Q: What does PBEsol give for a neutral Hf vacancy (next to 6 N) in Hf4CN3 (space group Pm-3m) (32-atom cell, from the pure elements) (remark: doubtful: it includes the strain energy of another functional's geometry)?
A: The defect formation energy is 3.1 eV.

Task: estimate the LDA result for fcc Ir (space group Fm-3m).
Answer: DOS within ~0.4 eV of E$_{F}$ 0.915 states/eV per atom

Q: What does r²SCAN+D3(BJ) give for In2O3 (space group Pbcn)?
A: The volume per atom is 12 A^3/atom.
In the lab, In2O3 (R-3c) shows a volume of 12.61 Å³/atom (diffraction).

Q: What does MS2 give for a Cl$_{\mathrm{Se}}$ center (next to 2 Hf and 1 Ti) in a sheet of ordered Hf$_{0.5}$Ti$_{0.5}$Se$_{2}$ (12.5% Cl) (remark: doubtful)?
A: The DOS within ~0.4 eV of E$_{F}$ is 0.345 states/eV per atom.

Q: What does PBE give for orthorhombic perovskite SnSrO$_{3}$(001) (space group Pnma) (11.6 Å film)?
A: The IP is 5.9 eV.
Measurements on SnSrO3 (Pnma) find an ionisation energy of 8.024 eV (film, 11 nm, in situ UPS).

Task: estimate the PBEsol result for K2MnF4 (space group I4/mmm).
Answer: largest local magnetic moment (spin contribution) 4.067 μB
In the lab, it shows an ordered moment of 4.5 μB (tetragonal, for Mn, neutron diffraction).

Q: What does LDA give for a V$_{\mathrm{Se}}^{0}$ center in ordered AlSe$_{0.5}$S$_{0.5}$ (space group P-6m2) (32-atom cell, from the pure elements) (remark: doubtful: it includes the strain energy of another functional's geometry)?
A: The defect formation energy is 3.1 eV.

Task: estimate the LDA result for MnSb$_{2}$F$_{12}$ (space group P-1).
Answer: largest local magnetic moment (spin contribution) 4.829 μB

Q: What does PBE give for a neutral Mo vacancy in HfMoCN (space group P3m1) (36-atom cell, from the pure elements)?
A: The defect formation energy is 3.2 eV.

Q: What does optB88-vdW give for Au(110) (space group Im-3m) (6.9 Å film)?
A: The work function Φ is 5.3 eV.
In experiments on Au (fcc, Fm-3m), the work function is 5.37 eV ((110) face).

Task: estimate the r2SCAN result for LaY2AlO6 (space group Cmc21).
Answer: volume per atom 14 A^3/atom

Task: estimate the PET-MAD-S 1.6 (machine-learned potential) result for face-centered cubic Ti(001) (16.2 Å film).
Answer: specific surface energy 1.7 J/m²
In experiments on Ti (P63/mmc), the mean surface energy is 1.7 J/m².

Task: estimate the PBE result for ordered Hf$_{0.5}$Ti$_{0.5}$Si (space group P2$_{1}$/m) (remark: doubtful: it includes the strain energy of another functional's geometry).
Answer: formation energy from the elements -0.8 eV atom⁻¹

Task: estimate the r2SCAN result for a V$_{\mathrm{Ge}}^{0}$ center (site 2 of 2) in R8 Ge (32-atom cell, from the pure elements) (remark: doubtful: it includes the strain energy of another functional's geometry).
Answer: defect formation energy 1.8 eV

Task: estimate the LDA result for Ga$_{5}$N$_{2}$P$_{2}$As(11-20) (space group R3m) (3.6 Å film).
Answer: EA 3.7 eV

Q: What does PBE give for a V$_{\mathrm{O}}^{0}$ center (site 3 of 4) in Cu$_{3}$CdO$_{4}$ (space group P3m1) (32-atom cell)?
A: The DOS within ~0.4 eV of E$_{F}$ is 0.819 states/eV per atom.

Task: estimate the HSE06+D3(BJ) result for the (010) surface of MgSnO2 (space group P21/m) (3.5 Å film).
Answer: EA 2.6 eV

Q: What does r²SCAN+SOC give for RuW(11-20) (space group R-3m) (5.5 Å film)?
A: The work function Φ is 4.4 eV.

Task: estimate the PBEsol result for the (11-20) surface of silver subfluoride (Ag2F) (space group P-3m1) (4.4 Å film).
Answer: DOS within ~0.2 eV of E$_{F}$ 0.229 states/eV per atom

Q: What does PBEsol give for AlNb(010) (space group Cmmm) (19.3 Å film)?
A: The computed energy band gap is 0.0 eV.

Task: estimate the PBE result for a V$_{\mathrm{Ti}}^{0}$ center in Al$_{6}$WTi (space group P4/mmm) (32-atom cell).
Answer: DOS within ~0.4 eV of E$_{F}$ 0.402 states/eV per atom

Q: What does PBEsol give for MoB$_{4}$(110) (space group Immm) (10.1 Å film)?
A: The specific surface energy is 2.3 J/m².

Q: What does PET-MAD-S 1.6+D3(BJ) (machine-learned potential) give for a Hg$_{\mathrm{Au}}$ center in CuAuO (space group Cmme) (1 in 8)?
A: The substitution energy is -0.3 eV.

Q: What does PBE give for N substituting for O (site 2 of 3) in moganite (SiO2) (space group C2/c) (8.33% N)?
A: The total spin magnetic moment of the cell is 1 μB and the largest local magnetic moment (spin contribution) is 0.285 μB.